Computed values

| formula | symmetry | experimental value | theory | remark | V/N [Å3/atom] |
|---|---|---|---|---|---|
| CsB3O5 | P212121 | volume 13.49 Å³/atom (diffraction) | PBE0 | - | 14.0 |
| B2 ScIr | Pm-3m | volume 16.48 Å³/atom (diffraction) | PBE | - | 16.8 |
| Ti2GeC MAX phase | - | - | AM05 | - | 12.9 |
| rock-salt CaSe | Fm-3m | - | vdW-DF2 | - | 27.7 |
| hexagonal ReB2 | P63/mmc | volume 9.08 Å³/atom (diffraction) | PBEsol, at 300 K with vibrations, on the crystal relaxed again in that | - | 9.1 |
| dimagnesium silicide | Fm-3m | volume 21.34 Å³/atom (diffraction) | PET-OMATPES (a learned potential that was trained on r2SCAN), at its own relaxed structure and not DFT's | - | 21.2 |
| Ba2B10O17 | P-1 | volume 10.64 Å³/atom (296 K, diffraction) | PBE0 | it relaxed far from the starting structure | 10.9 |
| SnMnPd2 | Fm-3m | volume 16.25 Å³/atom (diffraction) | optB88-vdW | - | 16.5 |
| W2BiErO9 | Pnma | volume 13.79 Å³/atom (293 K, diffraction) | PBE | - | 14.0 |
| 8H hexagonal perovskite Ta3Ba4LiO12 | - | volume 13.91 Å³/atom (diffraction) | r2SCAN | - | 13.9 |
| copper | Fm-3m | volume 11.49 Å³/atom (180 K, diffraction) | r2SCAN0 | - | 11.6 |
| LuLF | I41/a | - | SCAN | - | 11.4 |
| BGSe | Pc | volume 26.01 Å³/atom (93 K, diffraction) | r2SCANh | - | 26.8 |
| InYBa2Te5 | Cmc21 | volume 35.49 Å³/atom (153 K, diffraction) | r2SCAN0 | - | 37.0 |
| PtCaO3 | Cmcm | volume 11.40 Å³/atom (diffraction) | SCAN | - | 11.3 |
| YbCd6 | I23 | volume 22.76 Å³/atom (diffraction) | r2SCAN | - | 22.6 |
| molybdenum(III) bromide | Pmmn | volume 28.70 Å³/atom (298 K, diffraction) | PBE+U | - | 39.6 |
| sulvanite (VCu3S4) | - | volume 19.59 Å³/atom (diffraction) | PBEsol | - | 18.8 |
| Heusler SnTiRu2 | - | - | r2SCAN+rVV10 | - | 15.1 |
| Nb2CAs MAX phase | - | - | r2SCAN | - | 14.4 |
| CsGeI3 | R3m | volume 42.79 Å³/atom (293 K, diffraction) | r2SCAN+D4 | - | 43.4 |
| YTe3 | Cmcm | - | BEEF-vdW | - | 31.4 |
| Nb2Rb3AsSe11 | Cc | volume 29.12 Å³/atom (diffraction) | PBE0 | - | 31.3 |
| AlTa4C3 MAX phase | - | volume 12.64 Å³/atom (293 K, diffraction) | r2SCAN | - | 12.8 |